wurtzite mercuric telluride by DFT (PBE) => volume 37 Å³/atom; vs experiment: HgTe (F-43m): volume 33.70 Å³/atom (diffraction)
SrAl2ZrO6 (Imm2, No. 44) by rigid-ion Morse (force field) => lowest optical phonon at the zone centre (negative if imaginary) -177.5 cm⁻¹
W3NbS4Te4 (Pm, No. 6), under biaxial strain of +2.4% in the (010) plane by PBE+D3(BJ) => volume 22 Å³/atom
In2Ga3BN6 (P3m1, No. 156) by DFT (PBEsol) => mean electron effective mass 0.14 m_e